DFT results

| compound | symmetry | system | functional | result | experimental value |
|---|---|---|---|---|---|
| TaCo3(100) surface | I4/mmm | 7.2 Å thick film | HISS | density of states N(E) averaged over approximately E_F ± 0.2 eV 0.209 states/eV per atom; near-E_F spin polarization -6.21 %; maximum spin magnetic moment on a single atom 1.900 μ_B | - |
| RuPtAl4 | R-3m | - | HSE03 | density of states N(E) averaged over approximately E_F ± 0.4 eV 0.402 states/eV per atom | - |
| CaZn2GaAl | Imm2 | - | vdW-DF-cx | density of states N(E) averaged over approximately E_F ± 0.2 eV 0.354 states/eV per atom | - |
| 1T-TiS2 | P-3m1 | - | rev-vdW-DF2 | volume per atom 18.7 Å³ per atom | volume 19.14 Å³/atom (diffraction) |